{"compound": "Re3P", "space_group": "I-4", "method": "PBEsol", "energy of formation [eV/atom]": -0.09}
{"compound": "tetragonal Co₄Fe₃Sn", "space_group": "P4/mmm", "method": "PET-OMat-S (machine-learned potential)", "volume [Å³/atom]": 12.5}
{"compound": "hexagonal Re₃Se₂Te₄", "space_group": "P6̄m2", "method": "r2SCAN+rVV10", "density of states within about 0.2 eV of the Fermi level [states/eV per atom]": 0.533, "spin polarisation near the Fermi level [%]": 60.78, "largest spin moment on one atom [μB]": 1.020}
{"compound": "tetragonal Ge₂NiPt₂V", "space_group": "P4̄m2", "method": "r2SCAN", "net moment [μB/atom]": 0.47}
{"compound": "rhombohedral CdS", "space_group": "R3m", "system": "ε_[11̄00] = +1.5%, uniaxial", "method": "PBEsol", "mean electron mass [m_e]": 0.12, "expt.": "unstrained CdS (wurtzite, zincblende): electron mass 0.21 m_e (300 K)"}
{"compound": "trigonal As₂Hf₃Sb₂Zr", "space_group": "P3̄m1", "method": "r2SCAN-L", "remark": "doubtful: the average over energy may be far from the value at the Fermi level itself, and can even change the other way", "density of states within about 0.4 eV of the Fermi level [states/eV per atom]": 0.300}
{"compound": "Nb8Co4SnSb3", "space_group": "Cm", "method": "PBEsol", "density of states within about 0.4 eV of the Fermi level [states/eV per atom]": 0.868}
{"compound": "tetragonal Ir₂LaSn₂", "space_group": "I4/mmm", "system": "using the LaIr₂Ga₂ cell parameters", "method": "HSE06", "density of states within about 0.2 eV of the Fermi level [states/eV per atom]": 0.345, "shear modulus (Hill average) [GPa]": 81.45, "Young's modulus (Hill average) [GPa]": 220.8, "elastic constant C11 [GPa]": 324.7, "elastic constant C12 [GPa]": 185.3, "elastic constant C13 [GPa]": 222.5}
{"compound": "orthorhombic Co₃Fe₃Ni₂", "space_group": "Immm", "method": "HSE06", "energy of formation [eV/atom]": -0.33}
{"compound": "TaNbCN", "space_group": "P21/m", "method": "MS-PBEl", "density of states within about 0.4 eV of the Fermi level [states/eV per atom]": 0.293}
{"compound": "trigonal BiIn₂NiPd", "space_group": "P3m1", "method": "r2SCAN", "energy of formation [eV/atom]": -0.17}
{"compound": "tetragonal CeFeSi", "space_group": "P4/nmm", "system": "+0.75% (001) biaxial strain", "method": "PBEsol", "strain normal to the (001) plane [%]": -0.505}
{"compound": "delafossite CoO₂Pd", "system": "ε_[0001] = +2%, uniaxial", "method": "OFR2", "density of states within about 0.2 eV of the Fermi level [states/eV per atom]": 0.170, "mean Fermi velocity [10⁵ m/s]": 5.064}
{"compound": "Sr3In2O5Te", "space_group": "P4/mmm", "method": "PBEsol", "remark": "doubtful: the gap is so narrow that the bands may be crossed or inverted", "calculated smallest direct gap [eV]": 0.204}
{"compound": "Cs2SiH6", "space_group": "Fm-3m", "method": "PET-OMAD-S (machine-learned potential)", "bulk modulus [GPa]": 16}
{"compound": "tetragonal AsSeU", "space_group": "P4/nmm", "method": "PBEsol+SOC", "net moment [μB/atom]": 0.58, "expt.": "saturation moment per atom 0.43 μB (4.2 K, spontaneous moment from easy-axis magnetisation)"}